Simulation summary

At the GGA-PBEsol level, a sheet of GeSe shows an ionization energy of 4.27 eV. According to GGA-PBE, hexagonal FeO3SSc2 (P-6m2, No. 187) (ferromagnetic (0001) planes stacked antiferromagnetically) has a net magnetic moment of 0.00 μB/atom. At the HSEsol level, trigonal ordered Sc0.25Ga0.25Al0.5N (P3m1, No. 156) (P3m1 configuration, 40% heteroatomic pairs) (remark: doubtful: it includes the strain energy of another functional's geometry) shows an energy relative to the P3m1 order with 20% unlike pairs of 2.423 meV/atom. At the GGA-PBEsol level, tetragonal As2CaHg2 (I4/mmm, No. 139) shows a calculated band gap of 0.00 eV. According to GGA-PBEsol, monoclinic NbVW2 (C2/m, No. 12) has a calculated band gap of 0.00 eV. At the DFT-LDA level, bcc Sb (remark: doubtful: it includes the strain energy of another functional's geometry) shows an energy relative to the Pm-3m structure of 146.9 meV/atom. According to HSE06@PBE, tetragonal O4TaY (P-4m2, No. 115) (at p = 9 GPa) has a calculated smallest direct gap of 4.785 eV. Measurements on O4TaY (C2/c) at ambient pressure find a band gap of 5.0 eV (transmittance). According to r²SCAN, TaNbC2 (P4/mmm) has a density of states within about 0.2 eV of the Fermi level of 0.323 states/eV per atom, a mean Fermi velocity of 8.962 10⁵ m/s, a shear modulus (Hill average) of 208.9 GPa, a Young's modulus (Hill average) of 516.4 GPa, an elastic constant C11 of 586.6 GPa and an elastic constant C12 of 230.0 GPa. At the GGA-PBEsol level, orthorhombic perovskite NbO3Rb (remark: without LO-TO splitting) shows a highest zone-center phonon frequency of 593 cm-1. At the GGA-PBE level, WMoN2 (P-3m1) (+2% biaxial strain in the (11-20) plane) shows a calculated band gap of 0.00 eV. According to SevenNet-0 (machine-learned potential), Ga3P2Sb (P3m1) has a bulk modulus of 58 GPa. According to GGA-PBEsol, tetragonal NiRh2 (I4/mmm, No. 139) has a formation energy of 0.05 eV/atom. At the GGA-PBE level, SnBeS2 (P-6m2) shows a hole mass (harmonic mean over directions) of 1.750 m_e. According to r2SCANh, In4AsN3 (P-43m) (remark: doubtful: the k-mesh, or the interpolation on it, may be too coarse) has a calculated band gap of 0.24 eV. According to GGA-PBEsol, Cu2O (Pn-3m) has a shear modulus (Hill average) of 5.65 GPa, a Young's modulus (Hill average) of 16.72 GPa and an elastic constant C44 of 4.70 GPa. As measured, Cu2O (Pn-3m) has a shear modulus of 10.35 GPa (Cu2O type, Hill average from single-crystal elastic constants, ultrasonic pulse), a Young's modulus of 30.12 GPa and a C44 of 10.9 GPa (4 K, ultrasonic pulse echo). At the PET-OMAD-S (machine-learned potential) level, rhombohedral ordered In0.5Al0.5N (R3m, No. 160) shows an elastic constant C44 of 59.81 GPa, a Poisson's ratio (Hill average) of 0.301, a Vickers hardness (empirical estimate) of 11.01 GPa, a longitudinal speed of sound in a polycrystal of 6.842 km/s, a transverse speed of sound in a polycrystal of 3.653 km/s and an elastic Debye temperature of 517.9 K. At the PET-OMAD-S (machine-learned potential) level, rhombohedral N2SiZn (R3m, No. 160) shows a lowest optical phonon at the zone centre (negative if imaginary) of 177.5 cm⁻¹. At the GFN1-xTB (tight binding) level, BN (P-6m2) (+1% biaxial strain in the (0001) plane) (remark: without LO-TO splitting) shows a highest zone-center phonon frequency of 1196 cm-1. In the lab, unstrained BN (hexagonal, AA' stacking, P63/mmc) shows a highest zone-centre phonon of 1367 cm⁻¹ (infrared spectroscopy). At the GGA-PBEsol level, Ge5SiN8 (R-3m) (-3.6% uniaxial strain along [1-100]) shows a volume of 9.5 Å³/atom. At the PET-OMat-S (machine-learned potential) level, tetragonal CoFe9Pt2 (P4/mmm, No. 123) (remark: without LO-TO splitting) shows a highest zone-center phonon frequency of 277 cm-1. At the r²SCAN level, monoclinic ordered Sn0.5GeSi1.5N4 (C2, No. 5) shows a lattice constant a of 9.476 Å, a lattice constant b of 6.793 Å, a lattice constant c of 6.642 Å, a density of 4.969 g/cm³, a mean distance to the nearest neighbour of 1.768 Å and a β of the conventional cell of 134.0 °. At the GGA-PBE level, tetragonal ordered ZrSn0.5Si0.5O4 (I-4m2, No. 119) (+1% biaxial strain parallel to (001)) shows a volume of 12.6 Å³/atom. At the GGA-PBEsol level, cubic NiPtSi (F-43m, No. 216) (at p = 5 GPa) shows a lowest optical phonon at the zone centre (negative if imaginary) of 204.7 cm⁻¹. At the PET-OMat-S (machine-learned potential) level, trigonal N3Nb2 (P-3m1, No. 164) shows an elastic constant C44 of 146.8 GPa, a Poisson's ratio (Hill average) of 0.263, a longitudinal speed of sound in a polycrystal of 8.556 km/s, a transverse speed of sound in a polycrystal of 4.852 km/s and an elastic Debye temperature of 729.4 K.